Simulation summary

At the PBE+D3(BJ) level, Ti3Se5Te in P3m1 shows a calculated band gap of 0.00 eV.

According to HSEsol+SOC, ordered InAs0.5P0.5 in P-4m2 has a calculated band gap of 0.72 eV.

At the LDA level, W2TaN3 in R32 shows a calculated band gap of 0.00 eV.

At the PBE level, TaLaTe in P4/nmm (at a pressure of 4 GPa) shows a calculated band gap of 0.00 eV.

According to LDA, AlAgTa6 in Pm-3 ((001)-plane biaxial strain: -0.75%) has a calculated band gap of 0.00 eV.

According to vdW-DF-cx, α-PbO2-type titanium dioxide (+2% axial strain in the [010] direction) has a calculated band gap of 2.61 eV. When TiO2 (Pbcn) is measured, the band gap is 3.18 eV (powder, nanostructure, valence-loss EELS and UV-VIS diffuse reflectance).

According to HSE06@PBE, ordered In0.25Ga0.25Al0.5N in Cm ((001)-plane biaxial strain: +2%) has a calculated band gap of 2.75 eV.

At the TPSS level, Cd6SeSTe4 in P3 shows a calculated band gap of 0.61 eV.